## Bi₇CrRu₁₆O₄₈ (P-31m)
r²SCAN results
atomic volume: 12.3 Å3/atom

## cobalt distannide (I4/mcm)
GGA-PBEsol results
atomic volume: 17.7 Å3/atom
measured: volume 18.42 Å³/atom (diffraction)